1. La2YLuO6 in R3: HSE ΔH_f -3.6 eV/atom
2. Si4C3Ge in Pm: LDA (remark: doubtful: it includes the strain energy of another functional's geometry) ΔH_f 0.1 eV/atom
3. Fr3KBr4 in Cmmm: r²SCAN ΔH_f -2.0 eV/atom
4. ScRhAu2 in I-4m2: HSE (remark: doubtful: it includes the strain energy of another functional's geometry) ΔH_f -0.7 eV/atom
5. Ni3Pt5Si4 in I-42m: PET-OMat-S (machine-learned potential) ΔH_f -0.6 eV/atom
6. TiVS4 in I41md: MACE-MPA-0 (machine-learned potential) ΔH_f -0.9 eV/atom
7. NbSnPb in Cc: SG4 ΔH_f -0.1 eV/atom
8. Ga4Al2In2TeSe3S4 in Cm: rev-vdW-DF2 ΔH_f -0.6 eV/atom
9. Mg2CdY3Au2Ag in Amm2: LDA (remark: doubtful: it includes the strain energy of another functional's geometry) ΔH_f -0.6 eV/atom
10. ScCu3Ga2 in P63/mmc: HSE (remark: doubtful: it includes the strain energy of another functional's geometry) ΔH_f -0.3 eV/atom
11. PdNi5Te3Se5 in Cm: r²SCAN ΔH_f -0.3 eV/atom
12. ordered GdNi4Si0.5Ge0.5 in Immm: r²SCAN ΔH_f -0.5 eV/atom
13. B3PAsSb in Cm: MACE-MPA-0 (machine-learned potential) ΔH_f 0.1 eV/atom
14. Pd3S2 in R32: optB88-vdW (remark: doubtful: it includes the strain energy of another functional's geometry) ΔH_f -0.3 eV/atom
15. NbSn2 in I4/mmm: vdW-DF2 (remark: doubtful: it includes the strain energy of another functional's geometry) ΔH_f 0.3 eV/atom
16. SrCaMgAsSb in Cmc21: TPSS (remark: doubtful: it includes the strain energy of another functional's geometry) ΔH_f -1.1 eV/atom
17. Zr3Al2 in P42/mnm: GGA-PBEsol ΔH_f -0.4 eV/atom [measured: formation enthalpy = -245 kJ/mol, or -0.5079 eV/atom (tetragonal Al2Zr3 type (tP20), 298 K, solution calorimetry in liquid Al)]
18. IrRu8 in I4/mmm: HSE (remark: doubtful: it includes the strain energy of another functional's geometry) ΔH_f 0.1 eV/atom
19. VZrCN in R-3m: HSE (remark: doubtful: it includes the strain energy of another functional's geometry) ΔH_f -1.0 eV/atom
20. CrRu5Si4 in P4/mmm: GGA-PBEsol (remark: not the ground state) ΔH_f -0.6 eV/atom
21. CaIrCoSi2 in I-4m2: r²SCAN ΔH_f -0.8 eV/atom
22. FeOs2RuAl8 in Pm: HSE (remark: doubtful: it includes the strain energy of another functional's geometry) ΔH_f -0.5 eV/atom
23. SrPt2SnAs in P21/m: GGA-PBEsol ΔH_f -0.8 eV/atom
24. Ba6Mg2In in Fmmm: PET-MAD-S 1.6 (machine-learned potential) ΔH_f -0.2 eV/atom
25. Sr2SbBr in I41/amd: r²SCAN ΔH_f -1.8 eV/atom
26. Zr2V3Ir in R-3m: r²SCAN ΔH_f -0.5 eV/atom
27. SrMg2PtIn in I4mm: GGA-PBEsol ΔH_f -0.5 eV/atom
28. PtAg2 in P2/m: HSE (remark: doubtful: it includes the strain energy of another functional's geometry) ΔH_f 0.0 eV/atom
29. ordered MnP0.5As0.5 in Pmn21: HSE (remark: doubtful: it includes the strain energy of another functional's geometry) ΔH_f 0.0 eV/atom
30. ordered BeZnTe1.5Se0.5 in Pm: PET-MAD-S 1.6+D3(BJ) (machine-learned potential) ΔH_f -0.6 eV/atom
31. Rb2CaZn2Se2S2 in Cm: GGA-PBEsol ΔH_f -1.2 eV/atom
32. CaScSe2 in P4/nmm: r2SCAN+rVV10 ΔH_f -2.0 eV/atom